| formula | functional | volume per atom [Å³ per atom] | experiment |
|---|---|---|---|
| rutile (titania) | LDA | 10.1 | volume 10.39 Å³/atom (diffraction) |
| germanium (Ge) | LDA | 21.8 | volume 22.63 Å³/atom (diffraction) |